Calculated properties

Calculations on EuOs$_{3}$Si$_{3}$ [I4/mmm, tetragonal] with r2SCAN yield a V/N of 16 Å³ per atom.

Calculations on calcite-type gallium borate with r2SCAN yield a V/N of 9 Å³ per atom. Experiment gives it a volume of 8.53 Å³/atom (100 K, diffraction).